First-principles data

Calculations on Cs2NaInBr4 [P2/m] with TPSSh yield a computed VBM–CBM gap of 3.63 eV. Calculations on Ca2BiBr [R-3m, no. 166] (uniaxial [0001] strain of -1%) with hybrid DFT (HSE06) yield a computed VBM–CBM gap of 1.17 eV. With MVS, we obtain for La4O4TeS [Cmmm, no. 65] a computed VBM–CBM gap of 3.08 eV. Calculations on KYS2 [R-3m, no. 166] ((11-20) biaxial strain, ε∥ = +2%, ε⊥ = 0) with DD-r2SCANH yield a computed VBM–CBM gap of 4.18 eV. Experimentally, KYS2 (R-3m) has a band gap of 4.01 eV (doped, band edge in photoluminescence excitation). Calculations on RuCuBi2O6 [R3, no. 146] (at 2 GPa) with DFT (LDA) (remark: not the ground state) yield a computed VBM–CBM gap of 0.00 eV. Calculations on magnesium germanium nitride [R-3m, no. 166] with DFT (LDA) yield a computed VBM–CBM gap of 2.27 eV. In the lab, MgGeN2 (Pna21) shows a band gap of 4.28 eV (film, optical transmittance). With DFT (r2SCAN), we obtain for MnIn2S2Se2 [P1, no. 1] a computed VBM–CBM gap of 1.37 eV. With hybrid DFT (HSE06), we obtain for CsRbSnBrCl3I2 [C2, no. 5] a computed VBM–CBM gap of 2.48 eV. With HISS, we obtain for Ga3AlN2Sb2 [Cmm2, no. 35] a computed VBM–CBM gap of 0.00 eV. With DFT (PBEsol), we obtain for Bi2AsS [R-3m, no. 166] a computed VBM–CBM gap of 0.00 eV. With hybrid DFT (HSE06), we obtain for CaIn2Bi [C2/m, no. 12] a computed VBM–CBM gap of 0.00 eV. Calculations on LiZrPdGa [F-43m, no. 216] (lattice parameters set to LiZrPdAl values) with PBE0 yield a computed VBM–CBM gap of 1.69 eV.